First-principles data

## Nb$_{4}$CoSi(111) surface (P4/mcc), spin-restricted
GGA-PBEsol results
E$_{surf}$: 2.80 J/m2

## W$_{2}$FeB$_{2}$ (P4/mbm)
r²SCAN with spin-orbit coupling in second variation results
orbital moment m$_{L}$ of the most magnetic atom calculated with r²SCAN: 0.123 Bohr magnetons

## Y$_{3}$Ru(010) surface (Pnma)
r²SCAN results
workfunction: 2.72 eV

## Zn3Al2S6 (R3)
DD-r²SCANH with spin-orbit coupling results
calculated E$_{g}$: 4.43 eV

## Ba$_{2}$OTe (P4/nmm)
HSE06 results
calculated E$_{g}$: 2.61 eV
experiment: band gap = 2.93 eV (single crystal, optical absorption edge)

## Ni4Pt5 (C2/m), (310) surface
r²SCAN results
E$_{surf}$: 1.72 J/m2

## delafossite CuFeO$_{2}$ (R$\bar{3}$m)
HSE06 results
largest local moment: 4.06 Bohr magnetons
saturation magnetic polarisation J$_{s}$: 1.27 T
experiment: ordered moment = 4.4 μB (delafosite, for Fe), saturation moment per atom = 1.25 μB (delafossite, rhombohedral, powder, in a saturating field, 8 K, pulsed-field magnetization)

## Ba$_{3}$Y$_{2}$O$_{6}$(101) surface (I4/mmm)
r²SCAN results
ionisation energy: 4.15 eV

## Ti2Ag (I4/mmm)
derived from VASP (r²SCAN) and from the RPA on the volume (on r²SCAN's orbitals) results
relative shrinkage in the random-phase approximation (RPA): -0.6 %

## Zr$_{4}$TaN$_{4}$ (I4/m)
the RPA on the bulk modulus (on r²SCAN's orbitals) results
B$_{RPA}$: 249 GPa

## BaPtGe(100) surface (P2$_{1}$3)
r²SCAN results
E$_{surf}$: 0.95 J/m2

## Ba$_{3}$AlSb$_{3}$ (Cmce)
the Wannier-Mott model (on r²SCAN's masses and permittivity) results
remark: by the Wannier-Mott model
calculated binding energy of the exciton associated with the optical gap: 0.04 eV

## Ca2CdAs2 (Cm), (201) surface
r²SCAN+rVV10 results
remark: may be polar
E$_{surf}$: 0.88 J/m2

## FePt2 (I4/mmm)
r²SCAN results
shear modulus G: 85 GPa
Young's modulus E: 228 GPa

## Th2Tc2C3 (C2/m)
r²SCAN results
bulk modulus K: 164 GPa

## CaV$_{3}$O$_{8}$ (C2/m)
HSE06 results
calculated E$_{g}$: 2.45 eV

## zincblende InAs
r²SCAN+rVV10 results
net spin moment: 0.00 Bohr magnetons per atom

## ScInO$_{3}$ (R$\bar{3}$)
r²SCAN results
net spin moment: 0.00 Bohr magnetons per atom

## ThRu$_{2}$Si$_{2}$ (I4/mmm)
r²SCAN results
volume: 17.3 Å3/atom

## Y3Ni (Pnma), (021) surface
r²SCAN results
workfunction: 3.21 eV

## Y$_{2}$Ir$_{2}$Ge (Immm)
r²SCAN results
volume: 20.0 Å3/atom

## C$_{4}$H$_{2}$ON$_{3}$ClF$_{6}$ (P2$_{1}$/c)
G0W0@r²SCAN results
calculated G0W0+SOC direct band gap: 8.17 eV
calculated G₀W₀+SOC gap difference E$_{g}$(direct) − E$_{g}$(fundamental): 0.04 eV

## Al3CrO6 (R3)
r²SCAN+U results
volume: 8.8 Å3/atom

## V$_{7}$W$_{2}$Mo$_{2}$(010) surface (C2/m)
r²SCAN results
E$_{surf}$: 2.85 J/m2